First-principles data

r2SCANh run on La24Ga7SbO48 in Cm finished: volume = 15.9 Å³ per atom
r2SCAN+rVV10 run on Li5ReN4 in Pmmn finished: volume = 10.6 Å³ per atom
r2SCAN+rVV10 run on Sr3La(CN2)2F5 in Cm finished: volume = 14.2 Å³ per atom
r2SCAN run on Sr2FeAlO6 in Fm-3m finished: volume = 10.7 Å³ per atom
r2SCAN run on Ba2Cu2HfSe5 in C2/m finished: volume = 25.1 Å³ per atom
r2SCANh run on Ba16Mn7VO32 in Cm finished: volume = 14.7 Å³ per atom
r2SCAN+rVV10 run on Ta5W3 in P4/mmm finished: volume = 17.0 Å³ per atom
r2SCAN+rVV10 run on Sr5Sb2O2 in Ima2 finished: volume = 29.2 Å³ per atom
r2SCAN run on ordered Hf0.5Ti1.5Si in Fmm2 finished: volume = 16.3 Å³ per atom
r2SCAN+rVV10 run on Na2In2SiS6 in Cc finished: volume = 24.5 Å³ per atom [measured: volume = 24.43 Å³/atom (293 K, diffraction)]
r2SCAN run on garnet-type Mg3Al2Ge3O12 finished: volume = 10.1 Å³ per atom
r2SCAN+rVV10 run on Zr2GeTe in R3m finished: volume = 22.4 Å³ per atom
r2SCAN run on PtAu5 in C2/m finished: volume = 17.1 Å³ per atom
vdW-DF-cx run on InSnCl3 in R-3 finished: volume = 30.2 Å³ per atom
r2SCAN+rVV10 run on Zn4P6ON12 in I-43m finished: volume = 11.2 Å³ per atom
r2SCAN run on CaZnF4 in I4_1/a finished: volume = 12.6 Å³ per atom [measured: volume = 13.00 Å³/atom (diffraction)]
r2SCAN+rVV10 run on Pb2MoO5 in C2/m finished: volume = 16.9 Å³ per atom [measured: volume = 17.19 Å³/atom (293 K, diffraction)]
r2SCAN run on Co6Ge2B in Amm2 finished: volume = 10.7 Å³ per atom
r2SCAN run on KSi2N3 in Cmc21 finished: volume = 11.2 Å³ per atom
r2SCAN run on TaB in Cmcm finished: volume = 11.2 Å³ per atom [measured: volume = 11.21 Å³/atom (diffraction)]
rev-vdW-DF2 run on NbS2 in P-6m2 finished: volume = 19.1 Å³ per atom
r2SCAN run on Pd12Cu6Ga in R-3 finished: volume = 13.9 Å³ per atom
PBEsol run on TaMn in Pm-3m finished: volume = 13.8 Å³ per atom
r2SCAN+rVV10 run on Sr2ZnAsN in P4/mmm finished: volume = 21.5 Å³ per atom
r2SCAN run on NaCl-type LuS finished: volume = 19.3 Å³ per atom [measured: volume = 19.21 Å³/atom (diffraction)]
r2SCAN+rVV10 run on CuV2Te4 in Fd-3m finished: volume = 25.0 Å³ per atom
r2SCAN run on Zn2Si2SbP3 in C2 finished: volume = 20.8 Å³ per atom
r2SCAN+rVV10 run on BaCu2SnSe4 in Ama2 finished: volume = 26.1 Å³ per atom [measured: volume = 26.37 Å³/atom (298 K, diffraction)]
r2SCAN+rVV10 run on Sn4GeTe4Se in R3m finished: volume = 30.1 Å³ per atom
r2SCAN+rVV10 run on Ba12PtAu6 in R-3 finished: volume = 42.2 Å³ per atom
r2SCAN run on Sc32CrSb31 in Im-3m finished: volume = 23.6 Å³ per atom
r2SCAN run on Sr3Cu4Ge4 in Immm finished: volume = 20.2 Å³ per atom